DFT results

AgO4Y2 in I4/mmm, under 4 GPa by DFT (PBEsol) -> unit-cell edge length a 3.972 Å, cell parameter along the c axis 11.25 Å, calculated density 6.543 g/cm^3, nearest-neighbor distance averaged over all atoms 2.141 Å, shortest bond length from Y to its first coordination sphere 2.258 Å, maximum distance from Y to its first-shell neighbors 2.258 Å
GeO7SiY2 in Cm by r2SCAN meta-GGA -> unit-cell edge length a 6.946 Å, length of lattice vector b 9.070 Å, cell parameter along the c axis 4.847 Å, calculated density 4.342 g/cm^3, nearest-neighbor distance averaged over all atoms 1.780 Å, β (conventional cell) 102.0 degrees
layered perovskite KLaO4Ti by r2SCAN meta-GGA -> unit-cell edge length a 3.839 Å, cell parameter along the c axis 13.49 Å, calculated density 4.841 g/cm^3, nearest-neighbor distance averaged over all atoms 2.121 Å [measured: a = 3.842, c = 13.47 Å (298 K, X-ray powder diffraction)]
Ba3O9Ti2Zr in P4mm, ε_biax = -1% in the (001) plane by DFT (PBEsol) -> unit-cell edge length a 4.011 Å, cell parameter along the c axis 12.30 Å, calculated density 6.235 g/cm^3, nearest-neighbor distance averaged over all atoms 2.125 Å, shortest bond length from O to its first coordination sphere 1.836 Å, maximum distance from O to its first-shell neighbors 2.148 Å
NbMo3N4 in C2/m by DFT (PBEsol) -> unit-cell edge length a 12.37 Å, length of lattice vector b 2.859 Å, cell parameter along the c axis 4.925 Å, calculated density 9.076 g/cm^3, nearest-neighbor distance averaged over all atoms 2.160 Å, β (conventional cell) 113.4 degrees
Cu3Sn in P63/mmc by r2SCAN meta-GGA -> unit-cell edge length a 5.537 Å, calculated density 9.129 g/cm^3, nearest-neighbor distance averaged over all atoms 2.610 Å, shortest bond length from Sn to its first coordination sphere 2.724 Å, maximum distance from Sn to its first-shell neighbors 2.771 Å [measured: Cu3Sn (phase not stated): density = 8.9 g/cm³ (298 K)]
cubic spinel Ge3N4 by DFT (PBEsol) -> unit-cell edge length a 8.230 Å, calculated density 6.529 g/cm^3, nearest-neighbor distance averaged over all atoms 1.924 Å [measured: a = 8.213 Å (γ, spinel), density = 6.57 g/cm³ (γ, spinel)]
IrPd in R-3m, ε_biax = +2.4% in the (0001) plane by DFT (PBEsol) -> unit-cell edge length a 2.790 Å, cell parameter along the c axis 26.20 Å, calculated density 16.84 g/cm^3, nearest-neighbor distance averaged over all atoms 2.688 Å, shortest bond length from Pd to its first coordination sphere 2.725 Å, maximum distance from Pd to its first-shell neighbors 2.790 Å